[PET-OMAD-S (machine-learned potential)] CsPbI2Br [Cmc21]: atomic volume = 41.4 A^3/atom; vs expt.: CsPbI2Br (P21/m): volume = 48.16 Å³/atom (295 K, diffraction)
[DFT (PBEsol)] monoclinic Cu₂Na₂RbCsP₂ [Pm]: atomic volume = 26.6 A^3/atom
[r²SCAN0] tetragonal PbHgMgSiP₄ [I-4]: atomic volume = 23.2 A^3/atom
[DFT (PBEsol)] Sr2CoOsO6 [I4/m]: atomic volume = 11.8 A^3/atom
[r2SCAN meta-GGA] In3Au [Fm-3m]: atomic volume = 23.6 A^3/atom
[r2SCAN meta-GGA] trigonal SnAlO₃ [P-31m]: atomic volume = 13.8 A^3/atom
[r²SCAN+D3(BJ)-ATM] tetragonal AlCd₂AgS₄ [I-42m]: atomic volume = 23.0 A^3/atom
[PET-OMAD-S (machine-learned potential)] monoclinic Mo₄ZnMg₃O₁₆ [C2]: atomic volume = 10.9 A^3/atom
[r²SCAN+rVV10] tetragonal Zr₅C₂N₃ [I4/mmm]: atomic volume = 12.4 A^3/atom
[r2SCAN meta-GGA] monoclinic SnPb₃Se₂Te₂ [Cm]: atomic volume = 31.7 A^3/atom
[DFT (PBEsol)] monoclinic AgCuSi₄P₆ [Cm]: atomic volume = 18.4 A^3/atom
[r2SCAN meta-GGA] triclinic MoTa₄Nb [P-1]: atomic volume = 17.6 A^3/atom
[DFT (PBEsol)] orthorhombic Sn₂SbSe₄ [Fdd2]: atomic volume = 27.8 A^3/atom
[DFT (PBEsol)] tetragonal MoP [I4₁md]: atomic volume = 14.2 A^3/atom; vs expt.: MoP (P-6m2): volume = 14.35 Å³/atom (diffraction)
[PET-OMAD-S (machine-learned potential)] rhombohedral Ru₃V₂Ge₂ [R3m]: atomic volume = 14.2 A^3/atom
[PET-MAD-S 1.6 (machine-learned potential)] monoclinic ZrMgLi₂S₄ [P2/m]: atomic volume = 17.9 A^3/atom
[PET-OMat-S (machine-learned potential)] D022 Pd₃V (remark: not the ground state): atomic volume = 14.6 A^3/atom; vs expt.: volume = 14.34 Å³/atom (diffraction)
[r2SCAN meta-GGA] hexagonal Ag₃Ca₃As₂P [P-62m]: atomic volume = 20.9 A^3/atom
[HSE06 hybrid DFT] monoclinic GaIn₅P₄As₂ [Cm]: atomic volume = 25.6 A^3/atom
[EAM (force field)] monoclinic Al₂CuTi₃ [P2/m]: atomic volume = 16.5 A^3/atom
[r²SCAN+rVV10] trigonal RhSrO₆I [P312]: atomic volume = 13.9 A^3/atom
[DFT (PBEsol)] tetragonal MoVF₆ [P4/mmm] (remark: doubtful: two programs disagree under PBEsol): atomic volume = 15.6 A^3/atom
[r²SCAN+D3(BJ)] monoclinic TeSePtS₆ [Cm]: atomic volume = 22.0 A^3/atom
[r2SCAN meta-GGA] rhombohedral InRbS₂ [R-3m]: atomic volume = 25.4 A^3/atom; vs expt.: InRbS2 (C2/c): volume = 29.33 Å³/atom (diffraction)